| Compound | Space group | Functional | Remark | Result | observed |
|---|---|---|---|---|---|
| rhombohedral Sn₃Si₂ | R3m | HSE | doubtful: the gap is so narrow that the bands may be inverted | hole conductivity effective mass (directional harmonic mean) 0.108 mₑ | - |
| CuAu-ordered CuGaS₂ | P4̄m2 | mBEEF | - | hole conductivity effective mass (directional harmonic mean) 0.490 mₑ | CuGaS2 (I-42d): hole mass = 0.69 m_e (single crystal, Hall-effect analysis) |
| monoclinic Gd₂In₂Se₅S | Cm | HSE06+D3(BJ) | - | hole conductivity effective mass (directional harmonic mean) 0.433 mₑ; largest local spin magnetic moment μ_spin 7.027 μ_B | - |
| rhombohedral RbNaSn₂Cl₆ | R3 | SG4 | - | hole conductivity effective mass (directional harmonic mean) 1.151 mₑ | - |
| Rb2AuBr | P4/mmm | BEEF-vdW | - | hole conductivity effective mass (directional harmonic mean) 0.528 mₑ; VRH shear modulus G 7.42 GPa; Hill Young's modulus EH 18.56 GPa; elastic stiffness constant C11 26.37 GPa; elastic stiffness constant C12 5.12 GPa | - |
| triclinic As₄O₂Se₃S | P1 | rMGGAC | - | hole conductivity effective mass (directional harmonic mean) 0.341 mₑ | - |
| monoclinic BaAgBiSe₃ | P2₁/m | DFT-LDA | doubtful | hole conductivity effective mass (directional harmonic mean) 1.295 mₑ | - |
| monoclinic BiSb₃In₄O₁₂ | Pm | HSE12 | - | hole conductivity effective mass (directional harmonic mean) 2.690 mₑ; ΔH_mix relative to BiInO₃ (Pnma) and SbInO₃ (Pnma) 3.538 meV/atom | - |